{"compound": "HfN (hafnium nitride)", "space_group": "P6_3/mmc", "method": "DFT-PBEsol", "volume [Å³ per atom]": 11, "experiment": "HfN (Fm-3m): volume = 11.53 Å³/atom (diffraction)"}
{"compound": "BaFe2P2 (barium iron phosphide)", "space_group": "I4/mmm", "method": "revPBE", "energy of formation [eV per atom]": -0.8}
{"compound": "Pb2HfTiO6 (lead hafnium titanium oxide)", "space_group": "P4/mmm", "method": "DFT-r2SCAN", "remark": "doubtful: it includes the strain energy of another functional's geometry", "energy of formation [eV per atom]": -2.7}
{"compound": "pyrochlore Lu2Hf2O7", "method": "MACE-MPA-0 (machine-learned potential)", "shear modulus (Hill average) [GPa]": 104.7, "Young's modulus (Hill average) [GPa]": 266.0, "elastic constant C11 [GPa]": 359.1, "elastic constant C12 [GPa]": 110.5, "elastic constant C44 [GPa]": 93.28, "Poisson's ratio (Hill average)": 0.271}
{"compound": "Li2CdMnF7", "space_group": "Imma", "method": "PBE+U", "net moment [μB per atom]": 0.4}
{"compound": "MnZnTe2", "space_group": "P-6m2", "method": "DFT-PBEsol", "computed band gap [eV]": 0.0, "experiment": "MnZnTe2 (alloy, F-43m): optical gap = 2.0 eV (UV-vis-NIR absorption edge)"}
{"compound": "WSe3 (tungsten selenide)", "space_group": "P-42_1m", "method": "PBE+D3(BJ)", "computed band gap [eV]": 0.0}
{"compound": "AuBiSn2 intermetallic", "space_group": "P-3m1", "method": "PET-MAD-S 1.6 (machine-learned potential)", "volume [Å³ per atom]": 27}
{"compound": "YZn2 intermetallic", "space_group": "P6_3/mmc", "method": "SevenNet-0 (machine-learned potential)", "volume [Å³ per atom]": 19}
{"compound": "GeBi2Te4", "system": "isolated sheet, uniaxial strain of -1% parallel to the shortest primitive vector", "method": "PET-MAD-S 1.6 (machine-learned potential)", "energy relative to the unstrained cell [meV/atom]": 0.496, "uniaxial stress, positive in tension [N/m]": -0.681}
{"compound": "AuCuSn2 intermetallic", "space_group": "P-3m1", "system": "biaxial ε∥ = +3%, (10-10) plane", "method": "revPBE+SOC", "computed band gap [eV]": 0.0}
{"compound": "BaSr2Co3O6 (barium strontium cobalt oxide)", "space_group": "C2", "method": "DFT (LDA)", "net moment [μB per atom]": 0.7}
{"compound": "AsTe", "space_group": "Fm-3m", "system": "-0.5% biaxial strain in the (001) plane", "method": "DFT-PBEsol", "computed band gap [eV]": 0.0}
{"compound": "Ni4Zn intermetallic", "space_group": "R-3m", "system": "uniaxial [0001] strain of -2.4%, laterally clamped", "method": "MACE-MPA-0 (machine-learned potential)", "energy relative to the unstrained cell [meV/atom]": 7.169, "uniaxial stress, positive in tension [GPa]": -8.679}
{"compound": "SnCl2 (tin chloride)", "system": "isolated sheet", "method": "DFT-PBEsol", "electron affinity [eV]": 4.4}
{"compound": "MoSi7C8", "space_group": "R3m", "system": "+0.5% uniaxial strain along [0001]", "method": "DFT-PBEsol", "volume [Å³ per atom]": 11}
{"compound": "Co5Ge2Si3", "space_group": "P4/mmm", "system": "biaxial ε∥ = +0.5%, (001) plane", "method": "SevenNet-l3i5 (machine-learned potential)", "volume [Å³ per atom]": 11}
{"compound": "TlGa2As3 (thallium gallium arsenide)", "space_group": "I-4m2", "method": "DFT-PBE", "energy of formation [eV per atom]": -0.2}
{"compound": "Zr2HfCN2", "space_group": "P3m1", "method": "DFT-PBE", "density [g/cm³]": 9.012, "mean distance to the nearest neighbour [Å]": 2.283, "lattice constant a [Å]": 3.269, "lattice constant c [Å]": 15.97, "mean distance from the Zr site to its 6 nearest neighbours [Å]": 2.322}
{"compound": "alpha-CsPbBr3", "system": "uniaxial strain ∥ [110]: -1.5%", "method": "PBE+D3(BJ)", "volume [Å³ per atom]": 42, "experiment": "unstrained CsPbBr3 (Pm-3m): volume = 40.45 Å³/atom (diffraction)"}
{"compound": "L12 LuAl3", "method": "PET-OMAD-S (machine-learned potential)", "longitudinal speed of sound in a polycrystal [km/s]": 4.804, "transverse speed of sound in a polycrystal [km/s]": 3.034, "elastic Debye temperature [K]": 379.6}
{"compound": "CuCl2 (copper chloride)", "space_group": "P2_1/c", "method": "PBE+D3(BJ)", "computed band gap [eV]": 0.0}
{"compound": "InGaAlP3 (indium gallium aluminum phosphide)", "space_group": "P3m1", "system": "+3% shear deformation between [0001] and [11-20]", "method": "DFT-PBE", "energy relative to the unstrained cell [meV/atom]": 2.294, "shear stress [GPa]": 1.082}
{"compound": "L12 FeNi3", "method": "EAM (force field)", "shear modulus (Hill average) [GPa]": 69.89, "Young's modulus (Hill average) [GPa]": 182.9, "elastic constant C11 [GPa]": 202.1, "elastic constant C12 [GPa]": 137.8, "elastic constant C44 [GPa]": 116.8, "Poisson's ratio (Hill average)": 0.308, "experiment": "C11 = 246 GPa (298 K), C12 = 148 GPa (298 K), C44 = 123 GPa (rectangular parallelepiped resonance)"}